DFT (LDA) run on Zr2C [R-3m] finished: V/N = 16.5 A^3/atom
DFT (LDA) run on Al3PAs2 [I-4m2, No. 119], (110) biaxial strain, ε = +1.6% finished: V/N = 21.9 A^3/atom
DFT-HSE06 run on ordered Sn0.3Ge0.7 [R3m, No. 160] finished: V/N = 26.5 A^3/atom
DFT-r2SCAN run on InGaAlBSb4 [Pm, No. 6] finished: V/N = 27.7 A^3/atom
SevenNet-0+D3(BJ) (machine-learned potential) run on K2SrSnS4 [I-42m, No. 121], (001) biaxial strain, ε = -3% finished: V/N = 24.8 A^3/atom
DFT-r2SCAN run on antifluorite K2O [Fm-3m] finished: V/N = 21.6 A^3/atom; vs observed: volume = 22.22 Å³/atom (diffraction)
BEEF-vdW run on Sn5PbC4Ge2 [P1, No. 1] finished: V/N = 21.1 A^3/atom
optB86b-vdW run on Mn3Pd [Pm-3m, No. 221] finished: V/N = 11.6 A^3/atom
optB88-vdW run on ordered Sn0.5Ge1.5O3 [R3, No. 146], pressurized to 0.5 GPa finished: V/N = 14.4 A^3/atom
PET-OMAD-S (machine-learned potential) run on TiMo [Cmmm, No. 65] finished: V/N = 15.4 A^3/atom
PET-MAD-S 1.6 (machine-learned potential) run on SrAuGaN [P4/nmm] finished: V/N = 19.2 A^3/atom
PET-OMAD-S (machine-learned potential) run on Ba2CaS3 [Immm, No. 71] finished: V/N = 28.7 A^3/atom